Task: estimate the WC result for YGaCO (P63mc) (remark: doubtful: it includes the strain energy of another functional's geometry).
Answer: energy of formation -1.46 eV per atom

Experiment gives Ru (P63/mmc) a volume of 13.57 Å³/atom (diffraction).
Q: What does N12 give for Ru?
A: The volume is 13.4 Å³ per atom.

Task: estimate the r2SCAN result for orthorhombic MoAsP (Pmc21, no. 26) (1 + 1 superlattice).
Answer: energy of formation -0.38 eV per atom

Q: What does PBEsol give for IrCo4Ni (C2)?
A: The spin polarisation near the Fermi level is -25.89 % and the largest spin moment on one atom is 1.665 μB.

Q: What does MACE-MPA-0 (machine-learned potential) give for tetragonal Co2PtPdSi2 (P-4m2, no. 115)?
A: The energy of formation is -0.45 eV per atom.

Task: estimate the HSE06 result for orthorhombic PtPdCo3 (Imm2, no. 44).
Answer: net moment 1.27 μB per atom

Q: What does MACE-MPA-0 (machine-learned potential) give for TaTiMn4B2 (Amm2) (1 + 1 superlattice)?
A: The energy of formation is -0.50 eV per atom.

Task: estimate the r2SCAN result for trigonal TiGaRuIr (P3m1, no. 156) (3 + 3 superlattice).
Answer: volume 14.1 Å³ per atom

Task: estimate the PET-OMat-S+D3(BJ) (machine-learned potential) result for rhombohedral RbCsKCu3P2 (R3m, no. 160) (1 + 1 superlattice).
Answer: elastic Debye temperature 166.2 K

Task: estimate the PBEsol result for orthorhombic Ti2Pb (Cmcm, no. 63).
Answer: density of states within about 0.4 eV of the Fermi level 1.117 states/eV per atom

Task: estimate the r2SCAN result for monoclinic Nb2W2C3 (C2/m, no. 12).
Answer: volume 11.9 Å³ per atom

Task: estimate the vdW-DF2 result for tetragonal PbSeS (P4/mbm, no. 127) (1 + 1 superlattice).
Answer: density of states within about 0.4 eV of the Fermi level 0.057 states/eV per atom

Task: estimate the PBEsol result for monoclinic CrFeIr2 (P2/m, no. 10) (2 + 2 superlattice).
Answer: energy of formation -0.17 eV per atom

Q: What does r2SCAN give for ε-TaN (P-62m, no. 189)?
A: The density of states within about 0.4 eV of the Fermi level is 0.102 states/eV per atom.

Task: estimate the r2SCAN result for orthorhombic LaYNi2Au (Amm2, no. 38) (1 + 1 superlattice).
Answer: energy of formation -0.57 eV per atom

Task: estimate the LDA result for Y10CP (R-3m) (1 + 1 superlattice).
Answer: calculated band gap 0.00 eV